Calculated properties

crystal; symmetry; case; functional; remark; result; experimental value
LaB12Pb; P4/mmm; +1% biaxial strain in the (001) plane; GGA-PBE; -; mean density of states in a window of roughly ±0.4 eV centred on EF 0.084 states/eV per atom; -
wurtzite AlAs; P63mc; -; GGA-PBEsol; without LO-TO splitting; highest optical phonon frequency at Γ 357 1/cm; AlAs (zinc blende, F-43m): highest zone-centre phonon = 363 cm⁻¹ (Raman)
WTe2; -; 2D form; GGA-PBEsol; -; valence band maximum below the vacuum level 4.75 eV; -
GaIn2B3Sb6; P3m1; -; PBEsol+D3(BJ); -; mean density of states in a window of roughly ±0.4 eV centred on EF 0.234 states/eV per atom; -
InGa5As3P3; P3m1; -; WC; -; heat of formation -0.29 eV atom⁻¹; -
ordered Ga0.5In0.5N; P3m1; -; GGA-PBEsol; -; cell volume per atom 13.4 Å3/atom; -
PdPb2; I4/mcm; +3% uniaxial strain along [001], other dimensions held; r²SCAN; -; "average distance from each atom to its closest neighbor 3.005 Å; shortest bond length from Pb to its first coordination sphere 3.005 Å; maximum distance from Pb to its first-shell neighbors 3.807 Å"; -
Cs2TlInF6; Fm-3m; -; GGA-PBEsol; -; cell volume per atom 20.8 Å3/atom; -